Formula & Symmetry & System & measured & Method & Remark & Result \\
\hline
LiAgF4 & P21/c & +1.5% uniaxial strain along [100] & - & DFT-r2SCAN & - & volume 13.0 Å³/atom \\
Sn$_3$P$_2$S$_3$ & P$\bar{6}$2m & - & - & DFT-PBEsol & - & density of states within about 0.2 eV of the Fermi level 0.514 states/eV per atom \\
Bi$_3$SbTe$_6$ & Pm & - & - & HSE06@PBE & - & theoretical smallest direct gap 0.460 eV \\
B2 CoAl & Pm-3m & at 20 GPa & CoAl (β, CsCl type, Pm-3m) at ambient pressure: a = 2.864 Å; CoAl (B2, Pm-3m) at ambient pressure: density 6.14 g/cm³ (from lattice parameters) & DFT-PBE & - & lattice constant a 2.765 Å; density 6.746 g/cm³; mean distance to the nearest neighbour 2.395 Å; shortest distance from Co to its first shell of neighbours 2.395 Å; longest distance from Co to its first shell of neighbours 2.395 Å; change in volume -8.760 % \\
PbSi$_5$C$_6$ & P31m & - & - & GFN1-xTB (tight binding) & - & bulk modulus 186 GPa \\
ZrSi$_2$CGe$_2$ & Imm2 & - & - & DFT (LDA) & - & volume 18.8 Å³/atom \\
hexagonal CrSi$_2$ & - & biaxial ε$_∥$ = -1.5%, (0001) plane & unstrained CrSi2 (P6422): highest zone-centre phonon 456 cm⁻¹ (single crystal, 295 K, circularly polarised Raman) & DFT-PBEsol & without LO-TO splitting & highest zone-center phonon frequency 494 cm-1 \\
FeCo$_5$ & Cm & [001]–[010] shear strain: +1.8% & - & DFT-PBEsol & - & net magnetic moment 1.69 μB/atom \\
eta carbide (Fe$_2$C) & - & biaxial ε$_∥$ = -1.5%, (100) plane & unstrained Fe2C (χ, C2/c): saturation moment per atom 1.17 μB & DFT-PBEsol & - & net magnetic moment 0.97 μB/atom \\
WMoSe3Te & P3m1 & -2.25% uniaxial strain along [1-100], other dimensions held & - & PBE+D3(BJ) & - & lowest optical phonon at the zone centre (negative if imaginary) 30.64 cm⁻¹ \\
In2GaAlO6 & P-6m2 & +1% biaxial strain in the (0001) plane & - & DFT-PBE & without LO-TO splitting & highest zone-center phonon frequency 701 cm-1 \\
Ca2GdPt3As3 & I41md & - & - & PBE+U & - & volume 21.8 Å³/atom \\
MgZn$_2$O$_3$ & P3m1 & - & MgZn2O3 (alloy, P63mc): band gap 3.99 eV (film, optical transmission) & RPBE & - & theoretical band gap 1.32 eV \\
LaEuO$_3$ & P3m1 & - & - & MACE-MPA-0 (machine-learned potential) & without LO-TO splitting & highest zone-center phonon frequency 418 cm-1 \\
Ga$_4$Te$_2$SeS & P3m1 & - & - & PET-OMAD-S+D3(BJ) (machine-learned potential) & - & elastic constant C44 15.11 GPa; Poisson's ratio (Hill average) 0.253 \\
Fe$_2$PtNi$_9$ & P4/mmm & - & - & EAM (force field) & - & bulk modulus 176 GPa \\
GePdO$_2$ & P4/mmm & - & - & DFT-PBE & - & volume 12.9 Å³/atom \\
TaW3Mo2N6 & P3m1 & -0.8% biaxial strain in the (0001) plane & - & DFT-r2SCAN & - & strain normal to the (0001) plane 0.559 % \\
GeSb2Se2Te2 & Imm2 & - & - & DFT-PBEsol & - & formation energy -0.08 eV/atom \\
PdNiGe2 & Pmn21 & -0.5% uniaxial strain along [001] & - & DFT-PBE & - & longest distance from Ni to its first shell of neighbours 2.949 Å; mean transverse strain 0.173 % \\
KLiNb$_2$O$_6$ & R3 & - & - & DFT-PBEsol & - & hole mass (harmonic mean over directions) 1.658 m_e \\
wurtzite SiGe & P63mc & - & - & WC & - & energy relative to the P3m1 structure 7.72 meV/atom \\
LaAg & Pm$\bar{3}$m & with the lattice vectors of LaHg & unstrained LaAg (cubic, Pm-3m): Debye temperature 125 K (calorimetric) & PET-MAD-S 1.6 (machine-learned potential) & - & longitudinal speed of sound in a polycrystal 2.665 km/s; transverse speed of sound in a polycrystal 1.107 km/s; elastic Debye temperature 120.5 K \\
Fe$_3$Co & Cmmm & [010] axis strained uniaxially by -3% & - & SevenNet-l3i5 (machine-learned potential) & - & energy relative to the unstrained cell 0.749 meV/atom; uniaxial stress, positive in tension 0.083 GPa \\
InGa2AlP4 & Cm & +1% biaxial strain in the (010) plane & - & DFT-PBE & - & energy relative to the unstrained cell 2.046 meV/atom; mean in-plane stress, positive in tension 1.543 GPa \\
monoclinic Na$_3$ScF$_6$ & - & biaxial ε$_∥$ = -2%, (001) plane & - & PET-OMat-S (machine-learned potential) & - & energy relative to the unstrained cell 3.025 meV/atom; mean in-plane stress, positive in tension -1.782 GPa \\
W$_3$Ta$_5$ & P2/m & - & - & PET-MAD-S 1.6 (machine-learned potential) & - & bulk modulus 170 GPa \\
CuAl2-type Zr$_2$Ni & - & - & - & DFT (LDA) & - & density of states within about 0.2 eV of the Fermi level 1.068 states/eV per atom \\
In$_3$GaSe$_3$S & P3m1 & - & - & PET-OMat-S+D3(BJ) (machine-learned potential) & - & bulk modulus 29 GPa \\
wurtzite LiF & P63mc & - & LiF (Fm-3m): band gap 14.2 eV & HSE06@PBE & - & theoretical smallest direct gap 9.677 eV \\
Bi$_3$V$_3$N$_8$ & Pm & - & - & DFT-PBE & - & volume 16.8 Å³/atom \\
Ni$_3$Au$_3$Sn$_2$ & Pm & - & - & DFT-r2SCAN & - & density 13.16 g/cm³; mean distance to the nearest neighbour 2.637 Å; lattice constant b 4.327 Å; lattice constant c 5.482 Å; β of the conventional cell 92.05 °; mean distance from the Au site to its first shell of neighbours 2.963 Å \\